Crystal & Space group & System & expt. & Theory & Remark & Result \\
\hline
MnCoPtNi & Pmmm & -1.5% biaxial strain in the (001) plane & - & MACE-MPA-0 (machine-learned potential) & - & energy difference ΔE with respect to the unstrained lattice 5.272 meV per atom; average in-plane normal stress (+ tensile, − compressive) -4.531 GPa \\
Ti3PtS4Se2Te2 & P1 & - & - & PET-OMat-S+D3(BJ) (machine-learned potential) & without LO-TO splitting & highest phonon wavenumber at q = 0 (without LO–TO splitting) 370 1/cm \\
ZnHg$_2$SeTe$_2$ & Imm2 & -3.6% uniaxial strain along [100] & - & HSE06 & - & calculated energy band gap 0.2 eV \\
calcium metavanadate (CaV$_2$O$_6$) & C2/m & -3% biaxial strain in the (001) plane & unstrained CaV2O6 (C2/m): highest zone-centre phonon 958 cm⁻¹ (powder, Raman spectroscopy) & PBEsol & without LO-TO splitting & highest phonon wavenumber at q = 0 (without LO–TO splitting) 997 1/cm \\
NiCu$_2$ intermetallic & C2/m & - & - & optB88-vdW & - & calculated energy band gap 0.0 eV \\
rubidium gold chloride Rb$_2$AuCl & P4/mmm & - & - & PET-OMat-S (machine-learned potential) & - & elastic stiffness c44 5.83 GPa; Poisson's ratio (Voigt–Reuss–Hill average) 0.263; longitudinal sound velocity v$_l$ (polycrystalline) 2.242 km/s; transverse acoustic velocity v$_T$ in polycrystalline form 1.271 km/s; θ$_D$ from the mean sound velocity 129.2 K \\
Ba2CoZnO2Se2 & P3m1 & - & - & r²SCAN & not the ground state & magnetic moment per atom 0.4 Bohr magnetons per atom \\
Ti$_2$HfSiC$_4$ & P3m1 & - & - & PET-OMat-S (machine-learned potential) & - & lowest optical phonon frequency at Γ (imaginary shown as negative) 71.43 1/cm \\
manganese zinc silicide MnZnSi & P4/nmm & - & - & PBEsol+DMFT & not the ground state & calculated energy band gap 0.0 eV \\
cesium lithium selenide CsLiSe & P$\bar{6}$m2 & - & - & PBEsol & - & electron effective mass 0.29 m₀ \\
platinum zinc silicide PtZnSi & F$\bar{4}$3m & - & - & r²SCAN & - & density of states within about 0.2 eV of the Fermi energy 0.367 states/eV per atom; mean Fermi speed 10.68 10⁵ m/s; Drude ħω_p (rms average over x, y and z) 8.370 eV; (ρλ)_avg over directions 7.820 10⁻¹⁶ Ω m² \\
Zr$_3$S$_5$Se & R3 & - & - & r²SCAN+D3(BJ) & - & cell volume per atom 23 Å³ per atom \\